DFT results

Q: What does rSCAN give for sodium strontium selenide (Na2SrSe2) (No. 164)?
A: The computed band-gap energy is 2.96 eV.

Task: estimate the MACE-MPA-0 (machine-learned potential) result for ordered Ba1.5Sr1.5SnO (No. 166) (periodic 1/1 multilayer).
Answer: formation enthalpy -1.50 eV/atom

Task: estimate the optPBE-vdW result for Fe6AlCd intermetallic (No. 200) (periodic 1/1 multilayer).
Answer: volume per atom 13.0 Å³ per atom

Q: What does r2SCAN give for GeSeS (No. 59) (periodic 4/4 multilayer) (remark: doubtful: it includes the strain energy of another functional's geometry)?
A: The formation enthalpy is -0.31 eV/atom.

Task: estimate the PBEsol result for Rb2KCu3AsP (No. 160).
Answer: CBM effective mass 0.45 m0

Q: What does PBEsol+DMFT give for Ni3Cu intermetallic (No. 12)?
A: The computed band-gap energy is 0.00 eV.

Task: estimate the HSE06 result for D019 Ti3Sn (No. 194).
Answer: N(E) within ~0.4 eV of EF 0.751 states/eV per atom

Q: What does PBEsol+DMFT give for RhAuIn4 intermetallic (No. 123)?
A: The highest long-lived on-site d-electron moment in the paramagnetic (PM) phase is 0.000 Bohr magnetons, the maximum equal-time d-shell moment is 1.099 Bohr magnetons and the m*/m_band is 1.030.

Task: estimate the r2SCAN result for TaNbB3 (Amm2) (1 + 1 superlattice).
Answer: mean interatomic distance between tantalum and its 7 nearest neighbouring atoms 2.421 Å

Task: estimate the PBEsol result for copper indium antimonide (Cu4InSb) (No. 216).
Answer: formation enthalpy 0.05 eV/atom

Task: estimate the r2SCAN result for Hf4Ir3Rh3 intermetallic (No. 65) (periodic 1/1 multilayer).
Answer: volume per atom 16.7 Å³ per atom

Q: What does PBEsol give for ZrNi2SiGe (No. 107) (periodic 3/3 multilayer)?
A: The N(E) within ~0.4 eV of EF is 0.628 states/eV per atom.

Q: What does LDA give for BaMg2AuZn intermetallic (No. 107) (remark: doubtful: it includes the strain energy of another functional's geometry)?
A: The formation enthalpy is -0.38 eV/atom.

Q: What does PET-OMat-S (machine-learned potential) give for Ba3PtPd4Au4 intermetallic (No. 3) (periodic 2/2 multilayer)?
A: The volume per atom is 22.2 Å³ per atom.

Task: estimate the r2SCAN result for SnPbBiSbO4Cl2 (No. 8) (periodic 2/2 multilayer).
Answer: theoretical density 6.905 g/cm^3, average nearest-neighbor distance 2.400 Å, a-axis length 12.48 Å, unit cell dimension b 5.552 Å, lattice parameter c 10.99 Å and conventional unit cell angle β 90.06 degrees

Q: What does PBEsol give for BaSr2TeSeS (No. 1) (periodic 2/2 multilayer)?
A: The volume per atom is 32.6 Å³ per atom.

Q: What does PBEsol+DMFT give for manganese iron lead germanide (Mn4Fe2Pb3Ge3) (No. 47) (periodic 1/1 multilayer)?
A: The highest long-lived on-site d-electron moment in the paramagnetic (PM) phase is 2.209 Bohr magnetons and the maximum equal-time d-shell moment is 2.767 Bohr magnetons.

Q: What does OFR2 give for MoNi3 intermetallic (No. 123)?
A: The N(E) within ~0.4 eV of EF is 1.357 states/eV per atom.

Task: estimate the Stillinger-Weber (force field) result for zinc-blende ZnS (F-43m).
Answer: volume per atom 19.7 Å³ per atom
When it is measured, the volume is 19.84 Å³/atom (diffraction).

Q: What does PBEsol give for SrNiPdGaSi (Pma2) (2 + 2 superlattice)?
A: The N(E) within ~0.4 eV of EF is 0.607 states/eV per atom.

Task: estimate the PBEsol result for Pt2AuIn intermetallic (No. 139).
Answer: N(E) within ~0.4 eV of EF 0.297 states/eV per atom

Q: What does M11 give for silver dicyanamide (No. 63)?
A: The computed band-gap energy is 9.16 eV.

Q: What does MACE-MPA-0+D3(BJ) (machine-learned potential) give for ordered Sn0.5Ge0.5Se2 (No. 82) (periodic 3/3 multilayer)?
A: The volume per atom is 27.9 Å³ per atom.

Q: What does LDA give for cesium gold selenide (CsAuSe2) (No. 127)?
A: The computed band-gap energy is 0.85 eV.